| crystal | symmetry | case | measured | theory | remark | result |
|---|---|---|---|---|---|---|
| InAs (indium arsenide) | - | film, in (10-10) orientation,, approx. thickness 8 Å, P instead of the outermost As | - | HSE06@PBE | - | computed VBM–CBM gap 1.5 eV |
| Ta2C | - | (10-10) film, about 8 Å thick, with V for the outermost Ta | - | DFT-PBE | - | work function φ 3.4 eV |
| ZnO | F-43m | - | band gap 3.27 eV (zinc blende) | DFT-HSE06 | - | computed VBM–CBM gap 2.3 eV |
| orthorhombic CoFeB2 | Amm2 | (010) surface, 8.6 Å thick | - | r2SCAN+rVV10 | doubtful: it includes the strain energy of another functional's geometry | surface energy 3.4 J m-2 |
| Ga6PNAs3Sb | Cm | - | - | DFT-HSE06 | - | computed VBM–CBM gap 0.0 eV |
| GeSb2SeTe3 | - | Pb_Sb center (site 2 of 2) in a sheet, +1% in-plane biaxial strain, 1 in 8 substituted | - | DFT-PBEsol | doubtful | work function φ 4.9 eV |
| monoclinic Mg2STe | Cm | (010) surface, 6.5 Å thick | - | PW91 | - | valence band maximum below the vacuum level 5.7 eV |
| monoclinic GeSi3 | C2/m | Al_Ge center, 1 out of 8 | - | DFT-PBEsol | - | a 12.91 Å; cell length b 3.884 Å; c-axis length 6.748 Å; average distance from the impurity site to the 4 nearest atoms 2.439 Å; volumetric strain based on volume per atom 0.382 % |
| monoclinic GaIn3Se3S | Cm | freestanding sheet, 1-layer slab | - | PET-OMat-S+D3(BJ) (machine-learned potential) | - | cleavage energy 0.3 J m-2 |
| In2SeS | P4/mmm | - | - | PET-MAD-S 1.6 (machine-learned potential) | - | highest phonon frequency at q = 0 for the cell used in the calculation 156.7 cm-1; mixing energy relative to InSe and InS in the Fm-3m structure 10.94 meV/atom |
| trigonal tellurium | - | P_Te center, 1 out of 27 | - | PBE+D3(BJ) | - | a 4.273 Å; c-axis length 5.861 Å; average distance from the impurity site to the 2 nearest atoms 2.618 Å; volumetric strain based on volume per atom -1.918 % |
| wurtzite InP | P63mc | - | InP (F-43m): volume 25.03 Å³/atom (diffraction) | MACE-MPA-0 (machine-learned potential) | - | volume 27 Å³ per atom |
| Ge2TeSe | - | freestanding sheet | - | DFT-PBEsol | - | mixing energy relative to isostructural GeSe and GeTe sheets 11.63 meV/atom |
| rhombohedral Li2PNbS6 | R3 | - | - | GW (G0W0 from PBE) | - | computed VBM–CBM gap 1.8 eV |
| Ga4AlAs5 | R3m | neutral Ga-on-Al antisite, 40-atom cell, from the pure elements | - | DFT-PBEsol | doubtful | energy of formation 0.2 eV |
| monoclinic Sn3S4Se2 | Cm | freestanding sheet, layer count 2 | - | HSE06@PBE | - | computed VBM–CBM gap 1.6 eV |